DFT results

At the PBE level, rhombohedral Li2NbBiO6 [R-3, rhombohedral] (biaxially strained by +2.25% in the (0001) plane) (remark: doubtful) shows a hole effective mass (harmonic mean over directions) of 2.409 m0.
At the PBEsol+D3(BJ) level, trigonal Al4TeSe2S [P3m1, trigonal] shows a calculated smallest direct gap of 1.277 eV.
According to PET-OMAD-S (machine-learned potential), CdZnSe2 [P3m1] has a second-order elastic constant C44 of 16.94 GPa.
According to PBE, cubic Ga3AlN4 [P-43m, cubic] (uniaxially strained by -1% along [111]) has a volume of 11.4 Å^3/atom.
At the PBE+D3(BJ) level, trigonal W2Mo2SSe7 [P3m1, trigonal] (biaxially strained by -1% in the (0001) plane) shows a unit-cell parameter a of 3.230 angstrom, a c of 25.47 angstrom, a density ρ of 8.262 g/cm³, an average nearest-neighbor distance of 2.505 angstrom, a shortest W–neighbor distance in the first coordination shell of 2.416 angstrom and a longest W bond length in the first coordination shell of 2.534 angstrom.
At the MACE-MPA-0 (machine-learned potential) level, tetragonal LaYAl2O6 [P4/mmm, tetragonal] (biaxially strained by -1.5% in the (001) plane) shows a volume of 10.5 Å^3/atom.
At the CHGNet 0.3.0 (machine-learned potential) level, rhombohedral Si3GeO8 [R-3, rhombohedral] (biaxially strained by +1.5% in the (0001) plane) shows a strain energy Es of 4.632 meV per atom and a direction-averaged in-plane stress σip (positive for tension) of 5.522 GPa.
According to LDA, cubic Ba2AsSbS6 [Fm-3m, cubic] has a mean density of states in a window of roughly ±0.2 eV centred on EF of 0.451 states/eV per atom.
At the PBE+D3(BJ) level, orthorhombic AuCu3O8 [Amm2, orthorhombic] (P = 8 GPa) shows a mean density of states in a window of roughly ±0.4 eV centred on EF of 0.589 states/eV per atom.
According to PBE, trigonal VPt3Se8 [P-3m1, trigonal] (uniaxial strain ∥ [1-100]: +2%, transverse dimensions constant) has a mean density of states in a window of roughly ±0.4 eV centred on EF of 0.386 states/eV per atom, a spin polarization near the Fermi level of 44.36 % and a highest spin magnetic moment among all atomic sites of 2.090 μB.
According to WC, rock-salt TiN has a mean density of states in a window of roughly ±0.2 eV centred on EF of 0.407 states/eV per atom and an average electron speed at the Fermi level of 7.268 10⁵ m/s.
At the PBE level, tetragonal Ru2PtAgAl [I4mm, tetragonal] shows a mean density of states in a window of roughly ±0.2 eV centred on EF of 1.182 states/eV per atom.
At the PBEsol level, cubic Laves phase LuAl2 [Fd-3m, cubic] (+1.5% equibiaxial strain in (001), other strain components zero) shows a mean density of states in a window of roughly ±0.2 eV centred on EF of 0.594 states/eV per atom.
According to HSE06@PBE, monoclinic Ag2Si2O5 [P2, monoclinic] has a calculated smallest direct gap of 3.179 eV.
At the PBE level, hexagonal CdS (+1.5% equibiaxial strain in (0001), other strain components zero) (remark: doubtful) shows a static εr of 10.7. In the lab, unstrained CdS (P63mc) shows a static permittivity of 8.9 (300 K).
At the r2SCAN+D3(BJ) level, trigonal YCl [P-3m1, trigonal] shows a softest optical mode frequency at q = 0 (negative if unstable) of 17.68 1/cm.
According to PBE, trigonal CaTiO2Te [P3m1, trigonal] (shear strain of +2.25% between the [0001] and [1-100] directions) has an average nearest-neighbor distance of 2.217 angstrom, a shortest O–neighbor distance in the first coordination shell of 1.906 angstrom and a longest O bond length in the first coordination shell of 2.685 angstrom.
According to r2SCAN+D3(BJ), SiSe2 [I-42d] has a softest optical mode frequency at q = 0 (negative if unstable) of 75.30 1/cm.
At the PBEsol level, rhombohedral YInO3 [R3c, rhombohedral] shows a ΔEf of -2.60 eV per atom.
At the PBEsol level, vacancy-ordered double perovskite Cs2SnCl6 (biaxially strained by -1% in the (001) plane) shows a calculated smallest direct gap of 2.192 eV. When unstrained Cs2SnCl6 (Fm-3m) is measured, the optical gap is 4.39 eV (powder, UV-vis absorption edge).
According to rev-vdW-DF2, β-quartz GeO2 has an effective mass of electrons of 0.39 m0.
According to PET-OMat-S (machine-learned potential), Mg3Sb2 [P-3m1] (+1% biaxial strain in the (11-20) plane) has a strain energy Es of 0.964 meV per atom and a direction-averaged in-plane stress σip (positive for tension) of 0.602 GPa.
At the MACE-MPA-0 (machine-learned potential) level, cubic LaIn3 [Pm-3m, cubic] shows a softest optical mode frequency at q = 0 (negative if unstable) of 66.78 1/cm.
According to PBEsol, hexagonal Pt3Zn3Sn2 [P-6m2, hexagonal] has a ΔEf of -0.28 eV per atom.